Computed values

compound & space group & system & theory & remark & result & measured \\
\hline
NbTaK2O6 & No. 225 & - & r²SCAN & - & atomic volume 13 Å3/atom & - \\
BiNiCa & No. 62 & - & GGA-PBE & - & cell parameter a 7.459 angstrom; lattice constant b 4.609 angstrom; lattice parameter c 7.852 angstrom & - \\
ThCr2Si2-type Ir2LaSi2 & - & - & SCAN & - & D(E) averaged from about 0.2 eV below to about 0.2 eV above EF 0.304 states/eV per atom & - \\
anatase-type SnO2 & I41/amd & +2.4% biaxial strain in the (001) plane & revPBE+D3(BJ) & - & direction-averaged hole mass mh (harmonic mean) 2.631 mₑ; elastic strain energy 10.71 meV atom⁻¹; average in-plane stress (σxx + σyy)/2 (tensile > 0) 4.997 GPa & - \\
YGaO3 & P63/mmc & - & LDA & - & direction-averaged hole mass mh (harmonic mean) 1.157 mₑ & - \\
VTaN & No. 129 & - & GGA-PBEsol & - & lowest ω_opt(Γ) (< 0 if imaginary) 109.5 cm-1 & - \\
SnFe3 & No. 225 & - & PET-OMat-S (machine-learned potential) & - & atomic volume 14 Å3/atom & SnFe3 (P63/mmc): volume 13.98 Å³/atom (diffraction) \\
Ca2Mn3O5 & Cmmm & - & r²SCAN & - & magnetization M 1.2 μB per atom & - \\
PtRuPd2Si8 & No. 25 & - & r²SCAN & - & D(E) averaged from about 0.4 eV below to about 0.4 eV above EF 0.192 states/eV per atom & - \\
Pb2ZnCuO6 & No. 146 & - & PBEsol+D3(BJ) & doubtful: the run may have ended in a false, metastable or unconverged electronic or spin state & D(E) averaged from about 0.2 eV below to about 0.2 eV above EF 0.606 states/eV per atom; maximum local spin moment 0.000 Bohr magnetons & - \\
MgS2 & No. 166 & +1.5% shear strain between [0001] and [1-100] & GGA-PBEsol & - & lowest ω_opt(Γ) (< 0 if imaginary) 158.8 cm-1 & - \\
ordered GaP0.5As0.5 & No. 156 & on the lattice of In2PAs & PBE0 & - & calculated Eg 0.5 eV & unstrained GaP0.5As0.5 (alloy, F-43m): band gap 2.0 eV (300 K) \\